Simulation summary

Within r2SCAN meta-GGA, Ti3InN (space group Pm-3m) is found to have a shear modulus of 68 GPa and an E-modulus of 179 GPa.

θ-Al2O3 (space group C2/m) was studied in r2SCAN meta-GGA, where its volume equals 9 Å³/atom. Experiment gives it a volume of 9.37 Å³/atom (diffraction).

Within r2SCAN+rVV10, SrIr₂Ge₂ (space group I4/mmm, no. 139) is found to have a net magnetization of 0.0 μ_B/atom.

Within DFT (PBEsol), the (20-1) surface of eta2-CuAl (space group C2/m) is found to have an E_vac − E_F of 4.3 eV.

Na₂ZrSiO₅ (space group P2₁/c, no. 14) was studied in r2SCAN meta-GGA, where its shear modulus equals 62 GPa and its E-modulus equals 156 GPa.

CaMg28FeCr2O32 (space group Fmmm) was studied in HSE06 hybrid DFT, where its formation energy from the elements equals -2.7 eV/atom.

BaPaO₃ (space group Pm3̄m, no. 221) was studied in r2SCAN+rVV10, where its bulk elastic modulus equals 128 GPa.

lanthanum orthoantimonate (LaSbO₄) (space group Cmc2₁, no. 36) (no spin) was studied in r2SCAN meta-GGA, where its volume equals 14 Å³/atom.

ZrNb5C6 (space group C2/m) was studied in r2SCAN meta-GGA, where its adsorption energy of CO calculated with the r²SCAN functional equals -0.813 eV.

inverse perovskite Sr₃GeO (space group Pnma, no. 62) was studied in HSE06 hybrid DFT, where its theoretical electronic band gap equals 0.8 eV.

Within r2SCAN+U+rVV10, 2H-copper aluminum dioxide is found to have a D_calc of 5.18 g cm⁻³ and an energy relative to competing phases of -20 meV/atom. Measurements on CuAlO2 (rhombohedral, R-3m) find a density of 5.104 g/cm³ (X-ray).

Cu₂Ga₂TeSe₃ (space group C2, no. 5) was studied in HSE06 hybrid DFT, where its theoretical minimum direct energy gap equals 1.33 eV and its theoretical E_g (with SOC) equals 1.23 eV.

Within r2SCAN meta-GGA, Cu4In (space group I4/m) is found to have a formation energy from the elements of 0.0 eV/atom.

Sr₂VN₃ (space group C2/c, no. 15) was studied in r2SCANh, where its net magnetization equals 0.0 μ_B/atom.

a Pd₂In(013) slab (space group Pnma, no. 62) was studied in r2SCAN meta-GGA, where its E_vac − E_F equals 4.6 eV.

orthorhombic copper cadmium germanium selenide was studied in DD-r2SCANH with spin-orbit coupling, where its theoretical electronic band gap equals 0.7 eV. Experimentally, it has a band gap of 1.2 eV (wurtz-stannite, 300 K, direct).